Measurements on Ti2Co (Fd-3m) find a volume of 12.70 Å³/atom (diffraction). We ran DFT (PBEsol) on Ti2Co in I4/mcm and found that its volume is 14 Å³/atom.
We ran r2SCAN+rVV10 on Ru7B3 (11-20) (P6_3mc)/ZnF2 (100) (P4_2/mnm) (remark: this method failed a lab check: work of separation) and found that its work of separation is 1.03 J/m².
We ran r2SCAN+rVV10 with HSE06 band edges on the BaMg2Sb2 (0001) (P-3m1)/YN (100) (Fm-3m) heterojunction and found that its valence offset (film less substrate) is 0.738 eV and its conduction offset (film less substrate) is 0.840 eV.
When NaCl (100) (Fm-3m)/Na2HgO2 (001) (I4/mmm) is calculated with r2SCAN+rVV10, the work of separation is 0.274 J/m², the shortest distance across is 2.32 Å and the interface dipole is 0.477 eV.
We ran r2SCAN+rVV10 with HSE06 band edges on P-3m1 ZrS2(0001) on P4/nmm BiOF(001) and found that its valence offset (film less substrate) is 0.686 eV and its conduction offset (film less substrate) is -1.85 eV.
We ran r2SCAN meta-GGA on Sc4Cu2O in I4/mmm (remark: the crystal is unstable) and found that its energy given off on taking up solid Mg is 2.00 eV per Mg atom.
We ran r2SCAN+rVV10 on CaSnF6 (01-12) (R-3)/CaPdF6 (01-12) (R-3) and found that its work of separation is 0.955 J/m², its shortest distance across is 2.24 Å and its interface dipole is 0.0910 eV.
When P-3m1 MgBr2(0001) on P21/c As2S3(010) is calculated with r2SCAN+rVV10, the work of separation is 0.187 J/m², the shortest distance across is 3.39 Å and the interface dipole is -0.0651 eV.
We ran r2SCAN+rVV10 on Fm-3m SrCl2(111) on R-3m RbHoSe2(0001) and found that its work of separation is 0.122 J/m², its shortest distance across is 3.48 Å and its interface dipole is 0.312 eV.
We ran r2SCAN meta-GGA on iron in copper at 600 K and found that its free energy of segregation to grain boundaries is -0.144 eV, its segregation energy at the deepest site is -0.138 eV and its volume added per dissolved atom is 1.30 Å³.
When IrO2 (110) (P4_2/mnm)/BaTiO3 (100) (Amm2) is calculated with r2SCAN+rVV10, the shortest distance across is 1.91 Å and the interface dipole is 0.646 eV.
When the In0.1875Ga0.8125As0.6875Sb0.3125–Al0.75Ga0.25As0.5625Sb0.4375 heterointerface on InP(001) is calculated with HSE06 with spin–orbit coupling, the electron barrier from the first layer into the second is 0.690 eV, the hole barrier from the first layer into the second is 0.284 eV, the computed first layer's gap is 0.569 eV and the computed second layer's gap is 1.54 eV.
We ran r2SCAN+rVV10 on Pd (100) (Fm-3m)/BaZrO3 (100) (Pm-3m), lattice match 2 and found that its shortest distance across is 2.30 Å and its interface dipole is 1.64 eV.
We ran r2SCAN+rVV10 with HSE06 band edges on the SnSe2 (0001) (P-3m1)/Pd3P2S8 (0001) (P-3m1) heterojunction and found that its valence offset (film less substrate) is 0.527 eV and its conduction offset (film less substrate) is -0.728 eV.
We ran r2SCAN+rVV10 with HSE06 band edges on TaC (100) (Fm-3m) deposited on ZnS (110) (F-43m) (remark: this method failed a lab check: a barrier's change between two metals on one substrate) and found that its electron barrier is 1.41 eV and its hole barrier is 1.99 eV.
When SnO2 (101) (P4_2/mnm)/TiO2 (101) (P4_2/mnm), lattice match 3 is calculated with r2SCAN+rVV10, the work of separation is 3.31 J/m², the shortest distance across is 1.97 Å and the interface dipole is 0.727 eV.